Calculated properties

Calculations on BaLi<sub>2</sub>GeSSe<sub>3</sub> [P1] with hybrid DFT (HSE06) yield a ρ of 4.103 g/cc, an average nearest-neighbor distance ⟨d<sub>NN</sub>⟩ of 2.473 Å, a lattice parameter along the a axis of 6.366 Å, a unit-cell edge length b of 6.447 Å, a unit-cell edge length c of 6.458 Å and a ⟨d⟩ from the Li site to its 5 NNs of 2.862 Å.

With DFT (r2SCAN), we obtain for NiPtIn<sub>3</sub> [P2/m] a ρ of 10.41 g/cc, an average nearest-neighbor distance ⟨d<sub>NN</sub>⟩ of 2.699 Å, a lattice parameter along the a axis of 5.422 Å, a unit-cell edge length b of 4.502 Å, a unit-cell edge length c of 7.813 Å and an angle between the a and c axes of the conventional cell of 90.23 deg.

Calculations on NiSb4Te7 [P-3m1] with r²SCAN+rVV10 yield a ρ of 6.648 g/cc, an average nearest-neighbor distance ⟨d<sub>NN</sub>⟩ of 2.932 Å, a lattice parameter along the a axis of 4.169 Å, a unit-cell edge length c of 23.87 Å and a ⟨d⟩ from the Ni site to its 6 NNs of 2.731 Å.

Calculations on BaMg<sub>2</sub>LaFe [P4/mmm] with DFT-PBEsol yield a ρ of 4.630 g/cc, an average nearest-neighbor distance ⟨d<sub>NN</sub>⟩ of 2.750 Å, a lattice parameter along the a axis of 5.305 Å, a unit-cell edge length c of 4.852 Å and a ⟨d⟩ from the Fe site to its 6 NNs of 2.577 Å.

With hybrid DFT (HSE06), we obtain for PbGe<sub>3</sub>Te<sub>4</sub> [Pm] a ρ of 6.439 g/cc, an average nearest-neighbor distance ⟨d<sub>NN</sub>⟩ of 2.844 Å, a lattice parameter along the a axis of 4.514 Å, a unit-cell edge length b of 4.262 Å, a unit-cell edge length c of 12.56 Å and an angle between the a and c axes of the conventional cell of 92.98 deg.

Experimentally, CoAsS (Pca21) has a density of 6.33 g/cm³. With DFT (r2SCAN), we obtain for CoAsS [P2<sub>1</sub>/c] a ρ of 6.264 g/cc, an average nearest-neighbor distance ⟨d<sub>NN</sub>⟩ of 2.269 Å, a lattice parameter along the a axis of 5.732 Å, a unit-cell edge length b of 5.552 Å, a unit-cell edge length c of 5.722 Å and an angle between the a and c axes of the conventional cell of 105.0 deg.

With DFT-PBEsol, we obtain for ordered Ba<sub>0.5</sub>Sr<sub>0.5</sub>AuSF [P4mm] a ρ of 7.842 g/cc, an average nearest-neighbor distance ⟨d<sub>NN</sub>⟩ of 2.571 Å, a lattice parameter along the a axis of 4.135 Å, a unit-cell edge length c of 8.931 Å and a ⟨d⟩ from the Au site to its 4 NNs of 2.664 Å.

Calculations on Fr<sub>8</sub>ZrSnTe<sub>8</sub> [Amm2] with hybrid DFT (HSE06) yield a ρ of 5.123 g/cc, an average nearest-neighbor distance ⟨d<sub>NN</sub>⟩ of 3.294 Å, a lattice parameter along the a axis of 11.17 Å, a unit-cell edge length b of 11.20 Å, a unit-cell edge length c of 15.62 Å and a ⟨d⟩ from the Sn site to its 4 NNs of 2.760 Å.

Calculations on Co<sub>6</sub>Rh [C2/m] with DFT (r2SCAN) yield a ρ of 9.467 g/cc, an average nearest-neighbor distance ⟨d<sub>NN</sub>⟩ of 2.480 Å, a lattice parameter along the a axis of 8.369 Å, a unit-cell edge length b of 2.561 Å, a unit-cell edge length c of 7.502 Å and an angle between the a and c axes of the conventional cell of 95.07 deg.

Calculations on Hf<sub>2</sub>Ti<sub>4</sub>NiSb [Pm] with DFT (r2SCAN) yield a ρ of 8.608 g/cc, an average nearest-neighbor distance ⟨d<sub>NN</sub>⟩ of 2.583 Å, a lattice parameter along the a axis of 5.186 Å, a unit-cell edge length b of 5.163 Å, a unit-cell edge length c of 5.251 Å and an angle between the a and c axes of the conventional cell of 90.30 deg.

Calculations on TaCoSi [F-43m] with DFT (r2SCAN) yield a ρ of 10.17 g/cc, an average nearest-neighbor distance ⟨d<sub>NN</sub>⟩ of 2.422 Å, a lattice parameter along the a axis of 5.593 Å and a smallest separation between any cobalt atom and another atom of 2.422 Å.

Calculations on Y2Pt4MgGa [P-3m1] with DFT (r2SCAN) yield a ρ of 11.50 g/cc, an average nearest-neighbor distance ⟨d<sub>NN</sub>⟩ of 2.723 Å, a lattice parameter along the a axis of 4.390 Å, a unit-cell edge length c of 9.104 Å and a ⟨d⟩ from the Mg site to its 6 NNs of 2.666 Å.

Calculations on BaWSe3 [Pm-3m] with DFT-PBEsol yield a ρ of 7.507 g/cc, an average nearest-neighbor distance ⟨d<sub>NN</sub>⟩ of 2.696 Å, a lattice parameter along the a axis of 4.979 Å and a ⟨d⟩ from the W site to its 6 NNs of 2.490 Å.

As measured, F2 (solid) has a density of 1.9 g/cm³. With r²SCAN+D3(BJ), we obtain for F [Cmce] a ρ of 2.458 g/cc.

Calculations on Ca2Al3Ga5 [Pm] with DFT (r2SCAN) yield a ρ of 4.222 g/cc, an average nearest-neighbor distance ⟨d<sub>NN</sub>⟩ of 2.660 Å, a lattice parameter along the a axis of 6.072 Å, a unit-cell edge length b of 6.084 Å, a unit-cell edge length c of 6.153 Å and an angle between the a and c axes of the conventional cell of 118.1 deg.

In experiments on LaOBr (P4/nmm), the density is 6.11 g/cm³ (PbFCl type, X-ray density from lattice constants, X-ray diffraction) and a = 4.159, c = 7.392 Å (diffraction). Calculations on LaOBr [P4/nmm] with HSE06+D3 yield a ρ of 6.090 g/cc, an average nearest-neighbor distance ⟨d<sub>NN</sub>⟩ of 2.682 Å, a lattice parameter along the a axis of 4.117 Å, a unit-cell edge length c of 7.555 Å and a ⟨d⟩ from the La site to its 4 NNs of 2.380 Å.

Calculations on Ca<sub>4</sub>Ag<sub>4</sub>Bi<sub>3</sub>Sb [I4mm] with DFT-PBEsol yield a ρ of 7.246 g/cc, an average nearest-neighbor distance ⟨d<sub>NN</sub>⟩ of 3.010 Å, a lattice parameter along the a axis of 6.474 Å, a unit-cell edge length c of 14.66 Å and a ⟨d⟩ from the Ca site to its 9 NNs of 3.234 Å.

Calculations on Hf2WS2Se4 [P3m1] with rev-vdW-DF2 yield a ρ of 7.633 g/cc, an average nearest-neighbor distance ⟨d<sub>NN</sub>⟩ of 2.574 Å, a lattice parameter along the a axis of 3.575 Å, a unit-cell edge length c of 18.09 Å and a ⟨d⟩ from the W site to its 6 NNs of 2.536 Å.

With rVV10, we obtain for SnMo2Se2Te4 [P3m1] a ρ of 6.623 g/cc, an average nearest-neighbor distance ⟨d<sub>NN</sub>⟩ of 2.780 Å, a lattice parameter along the a axis of 3.686 Å, a unit-cell edge length c of 20.86 Å and a ⟨d⟩ from the Sn site to its 6 NNs of 2.779 Å.

Calculations on cubic Ag₇O₁₂Pr [Im3̄, #204] (+1.5% uniaxial strain along [110]) with DFT (r2SCAN) yield a ρ of 7.435 g/cc, an average nearest-neighbor distance ⟨d<sub>NN</sub>⟩ of 2.084 Å, a d<sub>min</sub>(Pr–first shell) of 2.693 Å, a longest center-to-vertex distance in the Pr coordination polyhedron of 2.729 Å and an average strain perpendicular to the loading direction of -0.543 %.

Calculations on CrZn<sub>12</sub> [Im-3] with DFT-PBEsol (remark: not the ground state) yield a ρ of 7.362 g/cc, an average nearest-neighbor distance ⟨d<sub>NN</sub>⟩ of 2.610 Å, a lattice parameter along the a axis of 7.227 Å and a ⟨d⟩ from the Zn site to its 11 NNs of 2.701 Å.

With r²SCAN+D3(BJ), we obtain for C<sub>14</sub>H<sub>8</sub>CuAs<sub>6</sub>O<sub>2</sub> [P-1] (at 3 GPa) a ρ of 3.303 g/cc, an average nearest-neighbor distance ⟨d<sub>NN</sub>⟩ of 1.333 Å and a mean distance between the As site and its first-shell neighbors of 1.836 Å.

With DFT-PBEsol, we obtain for MnFe<sub>2</sub>In<sub>3</sub> [Cmmm] a ρ of 8.835 g/cc, an average nearest-neighbor distance ⟨d<sub>NN</sub>⟩ of 2.779 Å, a lattice parameter along the a axis of 4.078 Å, a unit-cell edge length b of 12.21 Å, a unit-cell edge length c of 3.860 Å and a ⟨d⟩ from the In site to its 12 NNs of 2.831 Å.

Calculations on Y<sub>2</sub>CoFeCSi<sub>2</sub> [Cm] with DFT (r2SCAN) yield a ρ of 5.619 g/cc, an average nearest-neighbor distance ⟨d<sub>NN</sub>⟩ of 2.140 Å, a lattice parameter along the a axis of 10.51 Å, a unit-cell edge length b of 3.878 Å, a unit-cell edge length c of 6.773 Å and an angle between the a and c axes of the conventional cell of 129.4 deg.

With DFT (r2SCAN), we obtain for Cs2WCl4I2 [I4/mmm] a ρ of 4.455 g/cc, an average nearest-neighbor distance ⟨d<sub>NN</sub>⟩ of 2.776 Å, a lattice parameter along the a axis of 7.834 Å, a unit-cell edge length c of 10.27 Å and a ⟨d⟩ from the W site to its 4 NNs of 2.374 Å.

Experimentally, Kr (Fm-3m) has a = 5.72 Å (fcc, 58 K). Experimentally, Kr (solid, Fm-3m) has a density of 3000 kg/m³, or 3 g/cm³ (solid at low temperature). Calculations on Kr [Fm-3m] with HSE06+D3 yield a ρ of 2.504 g/cc, an average nearest-neighbor distance ⟨d<sub>NN</sub>⟩ of 4.284 Å, a lattice parameter along the a axis of 6.058 Å and a ⟨d⟩ from the Kr site to its 12 NNs of 4.284 Å.

With DFT-PBEsol, we obtain for Ni<sub>9</sub>AlSn<sub>2</sub> [P4/mmm] a ρ of 9.198 g/cc, an average nearest-neighbor distance ⟨d<sub>NN</sub>⟩ of 2.525 Å, a lattice parameter along the a axis of 3.645 Å, a unit-cell edge length c of 10.77 Å and a ⟨d⟩ from the Al site to its 12 NNs of 2.507 Å.

With DFT-PBEsol, we obtain for Pd3Zn [Imm2] a ρ of 11.22 g/cc, an average nearest-neighbor distance ⟨d<sub>NN</sub>⟩ of 2.565 Å, a lattice parameter along the a axis of 2.895 Å, a unit-cell edge length b of 8.838 Å, a unit-cell edge length c of 4.451 Å and a ⟨d⟩ from the Pd site to its 12 NNs of 2.769 Å.

With r²SCAN+D3(BJ), we obtain for WHfS<sub>2</sub>Te<sub>2</sub> [P-3m1] a ρ of 8.487 g/cc, an average nearest-neighbor distance ⟨d<sub>NN</sub>⟩ of 2.669 Å, a lattice parameter along the a axis of 3.315 Å, a unit-cell edge length c of 28.02 Å and a ⟨d⟩ from the Hf site to its 6 NNs of 2.899 Å.

Experimentally, PuTl3 (disordered Mg type, P63/mmc) has a density of 12.4 g/cm³ (from X-ray cell). Calculations on PuTl<sub>3</sub> [Pm-3m] with DFT-PBEsol yield a ρ of 13.84 g/cc, an average nearest-neighbor distance ⟨d<sub>NN</sub>⟩ of 3.313 Å, a lattice parameter along the a axis of 4.685 Å and a ⟨d⟩ from the Tl site to its 12 NNs of 3.313 Å.

Calculations on SrBi<sub>2</sub>S<sub>6</sub> [P-31m] with DFT (r2SCAN) yield a ρ of 4.570 g/cc, an average nearest-neighbor distance ⟨d<sub>NN</sub>⟩ of 2.668 Å, a lattice parameter along the a axis of 6.679 Å, a unit-cell edge length c of 6.565 Å and a ⟨d⟩ from the S site to its 2 NNs of 2.622 Å.

Calculations on SnSc<sub>2</sub>Te<sub>4</sub> [R3m] with rev-vdW-DF2 yield a ρ of 5.602 g/cc, an average nearest-neighbor distance ⟨d<sub>NN</sub>⟩ of 2.900 Å, a lattice parameter along the a axis of 4.136 Å, a unit-cell edge length c of 43.16 Å and a smallest separation between any tin atom and another atom of 2.930 Å.